{"compound": "La2Sn2O7", "space_group": "Fd-3m, cubic", "method": "PBEsol+D3", "calculated smallest direct gap [eV]": 2.834, "observed": "band gap = 4.5 eV (pyrochlore)"}
{"compound": "C4F6", "space_group": "R-3m, rhombohedral", "system": "at p = 3 GPa", "method": "DFT (LDA)", "remark": "doubtful", "mean electron mass [m_e]": 3.04}
{"compound": "Y5O7", "space_group": "C2/m, monoclinic", "system": "uniaxial ε_[010] = +4.5%, ε⊥ = 0", "method": "DFT-r2SCAN", "mean distance to the nearest neighbour [Å]": 2.292, "shortest distance from Y to its first shell of neighbours [Å]": 2.235, "longest distance from Y to its first shell of neighbours [Å]": 2.609}
{"compound": "3R-CuInO2", "system": "under +3.38% shear between [0001] and [11-20]", "method": "B3PW91", "calculated band gap [eV]": 2.08}
{"compound": "TiAg", "space_group": "Pm-3m, cubic", "system": "at the lattice parameters of TiRu", "method": "PBEsol+DMFT", "largest lasting moment of a d shell in the paramagnet [μB]": 0.561, "largest instantaneous moment of a d shell [μB]": 1.765, "mass enhancement of the quasiparticles": 1.504}
{"compound": "Ti2NbMoSe8", "space_group": "Cm, monoclinic", "system": "(100) plane strained biaxially by +1.5%, remaining dimensions unchanged", "method": "PBEsol+DMFT", "calculated band gap [eV]": 0.00}
{"compound": "Hf2Ni2GaBi", "space_group": "P-4m2, tetragonal", "system": "at the lattice parameters of Hf2Pt2GaBi", "method": "DFT-HSE06", "calculated band gap [eV]": 0.26}
{"compound": "NaAgI6", "space_group": "P-1, triclinic", "system": "(001)-plane biaxial strain: -0.75%", "method": "MS-PBEl", "remark": "doubtful", "hole mass (harmonic mean over directions) [m_e]": 0.988}
{"compound": "ordered TiP0.5Sb0.5", "space_group": "P63/mmc, hexagonal", "system": "-1% [11-20] uniaxial strain", "method": "LAK", "reflectance at 589 nm [%]": 42.58, "refractive index at 589 nm": 3.173, "extinction coefficient at 589 nm": 2.166, "refractive index at 193 nm": 1.787, "extinction coefficient at 193 nm": 2.314}
{"compound": "CdRhBr6", "space_group": "R-3", "method": "SevenNet-0 (machine-learned potential)", "shear modulus (Hill average) [GPa]": 7.18, "Young's modulus (Hill average) [GPa]": 19.03, "elastic constant C11 [GPa]": 25.29, "elastic constant C12 [GPa]": 11.67, "elastic constant C13 [GPa]": 14.39, "elastic constant C33 [GPa]": 35.30}
{"compound": "MnCo3", "space_group": "P-6m2, hexagonal", "system": "at the lattice parameters of WCo3", "method": "OFR2", "density of states within about 0.2 eV of the Fermi level [states/eV per atom]": 0.987, "mean Fermi velocity [10⁵ m/s]": 2.476, "spin polarisation near the Fermi level [%]": -58.03, "largest spin moment on one atom [μB]": 3.325, "observed": "unstrained Co0.75Mn0.25 (alloy, Fm-3m): ordered moment = 0.6 μB (for Co, average moment)"}
{"compound": "PtSiGe", "space_group": "I-4, tetragonal", "method": "DFT-PBEsol", "energy of formation [eV/atom]": -0.41}
{"compound": "NiAgCu5", "space_group": "R3m, rhombohedral", "method": "SevenNet-l3i5 (machine-learned potential)", "energy of formation [eV/atom]": 0.10}
{"compound": "Nb4SnC3", "space_group": "P63/mmc, hexagonal", "method": "vdW-DF2", "remark": "doubtful: it includes the strain energy of another functional's geometry", "energy of formation [eV/atom]": -0.42}
{"compound": "CsPbI3", "space_group": "Cmcm, orthorhombic", "system": "(001)-plane biaxial strain: +1.6%", "method": "DFT-r2SCAN", "volume [Å³/atom]": 48.0, "observed": "unstrained CsPbI3 (Pnma): volume = 44.51 Å³/atom (295 K, diffraction)"}
{"compound": "kesterite CdCu2GeSe4", "space_group": "I-4, tetragonal", "method": "optB88-vdW", "remark": "doubtful: it includes the strain energy of another functional's geometry", "energy of formation [eV/atom]": -0.26}
{"compound": "AuCu3-type YSn3", "method": "DFT-PBEsol", "lowest optical phonon at the zone centre (negative if imaginary) [cm⁻¹]": 76.09}
{"compound": "Na2Sc2As2O", "space_group": "I4/mmm, tetragonal", "system": "+3.6% [001] uniaxial strain", "method": "v2-sregTM", "density of states within about 0.2 eV of the Fermi level [states/eV per atom]": 0.079}
{"compound": "Hf5Ga4", "space_group": "P63/mcm, hexagonal", "system": "at the lattice parameters of Hf5Al4", "method": "optB88-vdW", "calculated band gap [eV]": 0.00}
{"compound": "ScHfTaO6", "space_group": "P-31c, trigonal", "method": "LDA+U", "hole mass (harmonic mean over directions) [m_e]": 1.127}
{"compound": "3R beta-CuCNS", "system": "uniaxial ε_[11-20] = +1.6%, ε⊥ = 0", "method": "DFT-PBEsol", "hole mass (harmonic mean over directions) [m_e]": 0.651, "energy relative to the unstrained cell [meV/atom]": 0.633, "uniaxial stress, positive in tension [GPa]": 0.941}
{"compound": "VSn2PtS8", "space_group": "P-3m1, trigonal", "system": "at the lattice parameters of VSn2PtSe8", "method": "r2SCAN+SOC", "net moment [μB/atom]": 0.08}
{"compound": "hcp Ni", "space_group": "P63/mmc", "method": "WC", "remark": "doubtful", "mean Fermi velocity [10⁵ m/s]": 1.977}
{"compound": "Ir4AgGa3", "space_group": "P4/mmm, tetragonal", "method": "DFT-PBEsol", "energy of formation [eV/atom]": -0.18}